Computed values

Within DFT-LDA, a neutral vacancy on the C sublattice (next to 2 Hf and 4 Zr) in C2 Hf1 Zr1 (Pmmn, #59) (32-atom supercell) is found to have a mean outward shift of the defect site's first shell of neighbours of 0.073 Å and a largest shift of a host atom of 0.078 Å. Neutral antisite Cr on the Pb sublattice (5-fold site) in Cr1 O5 Pb2 (C2/m, #12) (32-atom supercell) was studied in r²SCAN+rVV10, where its net spin moment of the cell equals 4 μB and its largest spin moment on one atom equals 2.363 μB. chalcopyrite zinc tin arsenide (110) (I-42d, #122) (film 8.3 angstroms in thickness) was studied in WC, where its ionization potential equals 4.9 eV. hexagonal diamond silicon (10-10) (P63/mmc, #194) (d_slab = 13.3 Å, hydrogen termination) was studied in DFT (PBE), where its calculated band gap equals 0.7 eV. Experiment gives bulk Si (4-layer polytype, P63/mmc) a band gap of 1.2 eV (optical transmission). CsRb3K2Br6 (Cmmm) was studied in SevenNet-l3i5 (machine-learned potential), where its volume equals 37 Å³/atom. A sheet of TlGaSeTe (R3m) (1 layer) was studied in rev-vdW-DF2 (remark: doubtful), where its electron affinity equals 4.2 eV. Within HSE06@PBE, SnSSe (P3m1) is found to have a calculated widest gap near the Fermi level of 1.434 eV and a calculated gap between filled and empty levels of 1.434 eV. When SnSSe (alloy, P-3m1) is measured, the band gap is 1.59 eV (nanostructure, diffuse reflectance). Within HSE06 hybrid DFT, Au1 Cu3 O1 S1 (11-20) (R3m, #160) (film 13.1 angstroms in thickness) is found to have a calculated band gap of 2.2 eV.